DFT results

PBEsol run on Al1 Bi2 Sr1 [P4/mmm, tetragonal] finished: Θ_D (elastic) = 169.9 K
PBEsol run on low-temperature monoclinic barium bismuthate [P21/c, monoclinic] finished: ΔE (vs. C2/m phase) = -0.59 meV/atom, mean density of states in a window of roughly ±0.4 eV centred on E_F = 0.109 states/eV per atom
revTPSS run on La2 N2 Se2 Ti1 [I4/mmm, tetragonal] (remark: doubtful: it includes the strain energy of another functional's geometry) finished: ΔH_f = -1.86 eV atom⁻¹
AM05 run on C3 Nb1 Ta2 [Cmmm, orthorhombic] (remark: doubtful: it includes the strain energy of another functional's geometry) finished: ΔH_f = -0.69 eV atom⁻¹
PBEsol run on Co1 Cr4 Ir1 Si2 [P-4m2, tetragonal] (remark: doubtful) finished: computed bandgap = 0.00 eV
LDA run on Au3 Cu2 [R-3m, rhombohedral] finished: V/N = 14.7 Å³ per atom
r²SCAN run on Ge2 Ru1 Zr2 [P4/mbm, tetragonal], -1% axial strain in the [110] direction finished: mean density of states in a window of roughly ±0.2 eV centred on E_F = 0.301 states/eV per atom, strain energy E_s = 1.485 meV/atom, applied uniaxial stress (σ > 0 for tension) = -2.725 GPa
r2SCAN+rVV10 run on antiperovskite tetramanganese nitride finished: V/N = 12.5 Å³ per atom [lab value: volume = 11.57 Å³/atom (diffraction)]
PBEsol run on GaBi (gallium bismuthide) [I4/m, tetragonal], pressure: 4 GPa finished: V/N = 23.7 Å³ per atom
SevenNet-l3i5 (machine-learned potential) run on Cu3 Ni1 Pt2 [Pmmm, orthorhombic] finished: V/N = 13.0 Å³ per atom
r2SCAN+rVV10 run on Co3 Ni1 Pd2 Pt2 [I-4m2, tetragonal], +1.5% (100) biaxial strain (remark: doubtful: the cells may differ in a second way, such as a distortion that only some of them made, so their differences needn't come from the stated change) finished: mean density of states in a window of roughly ±0.2 eV centred on E_F = 0.901 states/eV per atom
PBEsol run on Hf1 Ni1 O6 Sr2 [P4/mmm, tetragonal] finished: magnetization M = 0.00 μB/atom
PBEsol run on Hg3BiI3 [Pm] finished: R at 589 nm = 34.87 %, refractive index at a wavelength of 589 nm = 3.189, 589 nm extinction coefficient = 1.427, refractive index at a wavelength of 193 nm = 1.488, 193 nm extinction coefficient = 1.724
MS2 run on Ag1 Au1 Bi8 [C222, orthorhombic] finished: computed bandgap = 0.00 eV
LDA run on Be6 Cd1 Hg1 Te8 [F-43m, cubic] finished: V/N = 24.1 Å³ per atom
r²SCAN run on CdHg2ZnTe4 [P-4m2] finished: B_0 = 42 GPa
PBEsol run on F6 In1 Tl1 [R-3, rhombohedral] finished: conduction-band effective mass = 0.52 m₀
PET-OMAD-S (machine-learned potential) run on In3AlN2Sb2 [Pmm2] (remark: without LO-TO splitting) finished: highest optical phonon frequency at Γ = 722 cm⁻¹
MACE-MPA-0 (machine-learned potential) run on Lu3GeS2 [C2/c] finished: V/N = 21.1 Å³ per atom
PBEsol run on Sr2LuIn3O8 [R-3m] finished: Θ_D (elastic) = 298.9 K
BLYP run on C1 Fe1 La1 N1 [P4/nmm, tetragonal], pressure: 10 GPa finished: computed bandgap = 0.00 eV
MS-PBEl run on Si5 Sn7 [Pm, monoclinic] finished: computed bandgap = 0.00 eV
PBEsol run on Al1 As5 In4 [Cm, monoclinic], (100) biaxial strain, ε_∥ = +1.5%, ε_⊥ = 0 finished: strain energy E_s = 5.010 meV/atom, mean in-plane stress σ_∥ (positive = tensile) = 1.938 GPa
rev-vdW-DF2 run on Co1 Ta1 W6 [P4/mmm, tetragonal] (remark: doubtful: it includes the strain energy of another functional's geometry) finished: ΔH_f = 0.10 eV atom⁻¹
rev-vdW-DF2 run on S2 Sb1 [C2/m, monoclinic], C2/m before relaxation finished: ΔH_f = -0.35 eV atom⁻¹
PBEsol run on Cl1 Cs1 F1 [I4/mmm, tetragonal] finished: static ε_r = 9.4
r²SCAN run on As2 Ca2 Cl2 O1 Ti2 [I4/mmm, tetragonal], -0.75% (001) biaxial strain finished: magnetization M = 0.14 μB/atom
SG4 run on Bi1 Cd1 In1 Te1 [R3m, rhombohedral] finished: V/N = 36.1 Å³ per atom
r2SCAN+rVV10 run on Cd1 Pb3 S1 Se3 [Imm2, orthorhombic], +2% axial strain in the [100] direction finished: directional harmonic mean hole mass ⟨1/m_h*⟩⁻¹ = 0.245 m₀, strain energy E_s = 2.136 meV/atom, applied uniaxial stress (σ > 0 for tension) = 1.270 GPa
PBE0 run on Cd5 Hg1 S5 Te1 [P3m1, trigonal], pressure: 8 GPa (remark: doubtful: the result may owe much to the strain of another method's geometry) finished: computed minimum direct energy gap = 1.187 eV
r2SCAN+rVV10 run on SnZnSeTe [P63mc] finished: conduction-band effective mass = 0.47 m₀
DD-r2SCANH run on SiCl4 [I-43m], at 1 GPa finished: computed minimum direct energy gap = 10.03 eV